Simulation summary

pair of neutral Ba and Tl atoms in vacuum, lowest-energy electronic solution found by scalar-relativistic r²SCAN -> energy of the next electron configuration found above the lowest (0.8 Å apart) 0.03 eV, energy of the next electron configuration found above the lowest (0.9 Å apart) 0.11 eV, energy of the next electron configuration found above the lowest (1 Å apart) 0.12 eV, energy of the next electron configuration found above the lowest (1.1 Å apart) 0.50 eV, energy of the next electron configuration found above the lowest (1.2 Å apart) 0.81 eV, energy of the next electron configuration found above the lowest (1.3 Å apart) 0.91 eV
gaseous NCO, name: the neutral radical of the isocyanato ligand by binary-encounter-Bethe (BEB) theory on Hartree-Fock orbitals with an ωB97M-V threshold -> peak total electron-impact ionization cross section 3.90 Å²
change from octahedral [MgCl(OH)(H2O)4] (S = 0) to trigonal bipyramidal [MgCl(OH)(H2O)3] (S = 0) in aqueous medium, mass-balanced with liquid-phase water by LC-ωPBE-D3(BJ)/SMD//B3LYP-D4 with no outer waters (remark: not checked against measurements) -> standard Gibbs energy change at 25 °C 1.1 kJ/mol
added Mg atom in a-W2C, starting positions at the largest voids, after relaxation, mean over sites by RPBE on r²SCAN geometries (remark: not checked against measurements; a learned potential made the glass) -> solution energy (against bulk Mg) 0.94 eV
clean (0001) surface of ruthenium, reaction MoCl5 → MoCl4* + Cl* at a full inhibitor layer of 3-hexyne (bound by hexyne → C6H9* + ½ H2; 3.2 per nm²), surface cell area 1.57 nm², p = 10 Pa by transition-state theory on r²SCAN+rVV10 (remark: not checked against measurements; a product has no bond to the surface, and might desorb; an unconfirmed saddle; each molecule is taken to wait as the bound ion; the adsorbed precursor is ionized, so this holds only at about one per cell; the product can fall back, so it assumes a further step that takes 1 s; with estimated vibrations) -> log10 of the net rate per site in s⁻¹, ignoring competing reactions (250 °C) 1.6, log10 of the net rate per site in s⁻¹, ignoring competing reactions (400 °C) -0.4, log10 of the net rate per site in s⁻¹, ignoring competing reactions (550 °C) -2.9
transition state for the abstraction channel leading to SiH(CH2)(CH3)2 + H2O in the gas-phase reaction of SiH(CH3)3 with OH, via the spin-doublet route by ωB97X-D3(BJ) -> C-H distance (breaking bond) 1.19 Å, C-H Mayer bond order (breaking bond) 0.70, O-H distance (forming bond) 1.37 Å, O-H Mayer bond order (forming bond) 0.35
non-crystalline In–Ga–Zn oxide with [In]:[Ga]:[Zn] = 2:2:1, O atom (bonded to 2 In and 1 Zn at 2.06 to 2.13 Å), melt-quench model no. 3, without defects by r2SCAN (remark: such values missed their lab check; a learned potential made the glass) -> quadrupole coupling C_Q of ¹⁷O 6.10 MHz, field-gradient asymmetry η 0.29
amorphous Al2O3 with 7.2 OH per nm², bis(cyclopentadienyl)cobalt adsorbed, 1.11 nm² cell by transition-state theory on HSE06-D3(BJ)//r²SCAN+rVV10 (remark: not checked against measurements; one patch of a glass that a learned potential made; the slab has a lower form) -> Arrhenius activation energy of molecular desorption (250 °C) 0.83 eV, log10 of the rate constant of molecular desorption in s⁻¹ (150 °C) 7.1, log10 of the rate constant of molecular desorption in s⁻¹ (250 °C) 9.0, log10 of the rate constant of molecular desorption in s⁻¹ (350 °C) 10.2, log10 of the rate constant of molecular desorption in s⁻¹ (450 °C) 11.1
diamond cubic silicon [Fd-3m], (F_i–V_Si) defect complex, charge 0, spin 1/2, about Cs symmetry, nucleus: Si with 4 Si at 2.35 to 2.36 Å, 3.74 Å from the atom with the most spin, mean of 2 alike by PBEsol on HSE06 geometries (remark: the isotropic part lacks core polarization) -> isotropic ²⁹Si hyperfine coupling a -26.3 MHz, axial ²⁹Si hyperfine coupling b (A∥ = a + 2b) -3.15 MHz
densified non-crystalline SiO2, one HCl molecule, guest in the most stable position of one cell, its centre 3.01 Å from the nearest atom of the empty glass, nearest guest–host pair H–O at 2.04 Å by r²SCAN+rVV10 (remark: not checked against measurements; the glass is a bond-switching model; for the intact gas, which may also react with the glass) -> solution energy (from the free gas, negative if bound) -0.28 eV, zero-point correction to the solution energy 0.06 eV
aminated m-HfO2(001) with 3.8 bridging NH2/nm² and 3.8 bridging OH/nm², O atom (in ClMoO2; bonded to Mo) of the adsorbed product of the step N-H* + MoO2Cl2 → N-MoO2Cl* + HCl, θ = 0.95 nm⁻² by r²SCAN+rVV10 (remark: the surface is metastable, as it has a lower form; the product may have lower forms) -> bond length O-Mo 1.68 Å, height above the adsorbate-free surface's top heavy atom 2.3 Å
pair of neutral H and Ga atoms in vacuum, lowest electronic state found, unrestricted calculation by scalar-relativistic LDA (remark: unlike r2SCAN's) -> net number of unpaired spins (0.6 Å apart) 0.00
LaAl2Ge2 [P-3m1] by r2SCAN -> lattice constant a 4.289 Å, lattice constant c 7.066 Å; vs experimental value: a = 4.297, c = 7.013 Å (powder, X-ray diffraction)
Hf-doped anatase TiO2 (1 Hf replacing Ti per 8 f.u.), (001) layer biaxially strained by -2%, P-4 space group by r²SCAN+rVV10 (remark: not checked against measurements) -> effective coordination number of Hf 5.9, largest displacement of Hf from its ideal site 0.00 Å, largest displacement of O from its ideal site 0.18 Å
gaseous Ta(OH)3⁺, doublet, cation of: trihydroxotantalum by ωB97X-D3(BJ) -> zero-point energy 1.064 eV, lowest harmonic wavenumber 74 cm-1, highest harmonic wavenumber 3913 cm-1
C [Fd-3m], Os on C's site, in its lowest form at each charge by DD-r²SCAN -> transition level above valence band (+1/0) 0.52 eV, pressure coefficient of the transition level's height above the valence band (+1/0) 0 meV/GPa, pressure coefficient of the transition level's depth below the conduction band (+1/0) 6 meV/GPa
4H-silicon carbide, (C_i–P_Si) defect complex, 4H polytype, charge -1, C1 but nearly Cs symmetry, local vibrational mode: the highest of 3, an asymmetric C-C-P stretch by r2SCAN -> share of the mode's kinetic energy (on the defect's C) 0.67, share of the mode's kinetic energy (on a C 1.45 Å from the defect's C) 0.27, share of the mode's kinetic energy (on the defect's P) 0.05, angle of the motion from the c axis (for the defect's C) 66 degrees
a free-standing (-111) film of 5 cation layers cut from monoclinic (P21/c) ZrO2, with 1 × (O replaced by 2 F) on each face per 44 Å² cell by r²SCAN+rVV10 (remark: not checked against measurements) -> change from the bulk in the spacing between cation layers 1 and 2 (counted from the surface, mean of both faces) -0.6 %, change from the bulk in the spacing between cation layers 2 and 3 (counted from the surface, mean of both faces) 0.0 %
gaseous Ru(CO)4(PF3), name: tetracarbonyl(trifluorophosphine)ruthenium by binary-encounter-Bethe (BEB) theory on Hartree-Fock orbitals with an ωB97M-V threshold (remark: not checked against measurements; Hartree-Fock's electronic state may differ from DFT's) -> total electron-impact ionization cross section at 70 eV 18.2 Å², total electron-impact ionization cross section at 100 eV 19.1 Å², total electron-impact ionization cross section at 200 eV 16.9 Å², total electron-impact ionization cross section at 500 eV 10.8 Å², total electron-impact ionization cross section at 1000 eV 6.79 Å²
amorphous In-Ga-Zn oxide (In:Ga:Zn = 2:1:2), O atom (neighbours Ga at 1.93 Å (which has 4 O), Zn at 1.98 Å (4 O), Zn at 1.99 Å (5 O), In at 2.17 Å (6 O); 2.52 Å from the defect) at an O vacancy (charge 0; the missing O was bonded to 1 In, 1 Ga and 2 Zn; nearest metals Zn at 1.5 Å, Ga at 1.7 Å, In at 1.9 Å, Zn at 2.6 Å and Zn at 3.6 Å) by LAK ΔSCF on r²SCAN geometries (remark: not checked against measurements; a learned potential made the glass) -> core-level O 1s binding-energy shift (relative to its element's mean in the defect-free film) 0.13 eV
reaction hfac* + O* → CF3C(O)CC(CF3)O* + OH* on Rh(111), hfac: hexafluoroacetylacetonate by RPBE//rev-vdW-DF2 (remark: not checked against measurements) -> reaction energy (each species adsorbed separately) 0.15 eV
gaseous C4F10⁻, doublet, much stretched, anion of: decafluorobutane by ωB97X-D3(BJ) -> least positive Hirshfeld charge on one F atom -0.48 e, most positive Hirshfeld charge on one F atom -0.07 e, least positive Hirshfeld charge on one C atom -0.08 e, most positive Hirshfeld charge on one C atom 0.18 e, lowest Hirshfeld spin population on one F atom 0.00, highest Hirshfeld spin population on one F atom 0.29
N dangling bond (backed by two Si) near the interface of Si3N4 on Si(001), depth 0.1 Å from interface 2 into amorphous Si3N4, E_F at VBM(Si), relative to gas-phase H2 molecules by HISS (remark: one site in one model; not checked against measurements) -> formation energy from the H-passivated site (charge +1) 3.38 eV, formation energy from the H-passivated site (charge 0) 2.75 eV, formation energy from the H-passivated site (charge -1) 2.86 eV
rhodium aluminide (RhAl) [Pm-3m], unsupported (110) film with a thickness of 0.63 nm, made, 3 layers of atoms, upper face decorated with ordered oxygen adatoms at an areal density of 8 nm⁻² by RPBE on rescaled r²SCAN geometries -> density of states at the Fermi level (per atom of the conductor) 0.506 states/(eV atom)
AlN(10-10) fully covered with Al–NH2 and N–H groups (one adsorbate per top-layer Al or N), band of the rock of NH2 bonded to Al (mixed with the Al-N stretch of NH2 bonded to Al; motion of the slab's own bonds; 4 modes per cell) at the reacting site before the step N-H* + Hf(NEtMe)4 → N-Hf(NEtMe)3* + HNEtMe, A_cell = 0.9 nm² by PBEsol (remark: not checked against measurements; less sure, as it couples to atoms that were held; rough, from few k-points) -> infrared intensity (per cell, summed over both in-plane directions) 430 km/mol
non-crystalline In–Ga–Zn oxide with [In]:[Ga]:[Zn] = 2:1:1, O atom (bonded to 2 In and 1 Ga; to 3 In and 1 Ga without the defect; 3.88 Å from the defect) at an O vacancy (charge +2; the missing O was bonded to 2 In and 1 Ga; nearest metals In at 2.3 Å, Ga at 2.4 Å, In at 2.4 Å, In at 2.7 Å and Ga at 3.5 Å) by LAK on r²SCAN geometries (remark: such values missed their lab check; a learned potential made the glass; includes a lasting rearrangement of the glass; the sign means little, as η is near 1) -> quadrupole coupling C_Q of ¹⁷O -4.57 MHz
H-covered Ge(111), reaction SnCl4(g) + H* → SnCl3* + HCl(g) (exchange with a surface group; the two bonds swap partners) at a surface Ge atom, 1.25 nm² cell by r²SCAN+rVV10 -> Sn-Ge distance at the transition state (a bond that the reaction forms) 3.10 Å, Cl-H distance at the transition state (a bond that the reaction forms) 1.79 Å, Sn-Cl distance at the transition state (a bond that the reaction breaks) 2.65 Å, Ge-H distance at the transition state (a bond that the reaction breaks) 1.78 Å, lower bound on the transition state's imaginary frequency 794 cm-1
amorphous InGaZnO4 of low density (4.75 g/cm³), Zn atom (bonded to 3 O; 3.58 Å from the defect) at interstitial H (charge -1; as a hydroxyl; nearest metals Zn at 2.4 Å, In at 2.7 Å, In at 2.8 Å, Zn at 2.9 Å and In at 2.9 Å) by r2SCAN (remark: not checked against measurements; a learned potential made the glass; metals trap two of the electrons, and in HSE06 such forms are almost never as stable as charge +1; includes a lasting rearrangement of the glass; without the cell's charged background, about 0.2 eV higher per unit of positive charge; with the core hole its sign may differ) -> initial-state Zn 1s binding-energy shift (relative to its element's mean in the defect-free film) 0.68 eV, initial-state Zn 1s binding-energy shift (relative to the same atom without the defect) 0.19 eV
dissociative electron attachment to gas-phase La(OH)3 forming OH⁻ and La(OH)2 by B2GP-PLYP-D3(BJ)//ωB97X-D3(BJ) (remark: not checked against measurements) -> thermochemical threshold energy at 0 K 3.41 eV
non-crystalline In–Ga–Zn oxide with [In]:[Ga]:[Zn] = 1:1:4, O atom (bonded to 1 In, 1 Ga and 2 Zn; 3.47 Å from the defect) at an O vacancy holding one H (charge -1; as H on metal; the missing O was bonded to 4 Zn; nearest metals Zn at 1.5 Å, Zn at 1.7 Å, In at 2.1 Å, Zn at 2.7 Å and Zn at 3.3 Å) by r2SCAN (remark: such values missed their lab check; a learned potential made the glass; it may ionize in a larger cell; metals trap two of the electrons, and in HSE06 such forms are almost never as stable as charge +1) -> quadrupole coupling C_Q of ¹⁷O 2.48 MHz, field-gradient asymmetry η 0.27
gaseous Te(hmds)2, hmds: bis(trimethylsilyl)amido by PBE0-D3(BJ) -> dipole moment 0.22 D, HOMO energy -5.45 eV, computed HOMO-LUMO gap 4.76 eV, zero-point energy 1204.0 kJ/mol, standard entropy at 298 K 843 J/(mol K), harmonic wavenumber of the strongest infrared band 866 cm-1
HfO2:Gd,Ge (P21/c monoclinic), Gd on 12.5% and Ge on 6.25% of cation sites, compensating vacancies on 3.12% of O sites, relaxed lattice parameters and positions (zero stress), one Hf26Gd4Ge2O62 SQS, no configurational averaging by r²SCAN+rVV10 (remark: a more distorted form of the stress-free monoclinic phase is lower) -> effective coordination number of Gd 6.4, mean bond length of Gd 2.282 Å, effective coordination number of Hf 6.3, mean bond length of Hf 2.113 Å, effective coordination number of Ge 5.7, mean bond length of Ge 1.903 Å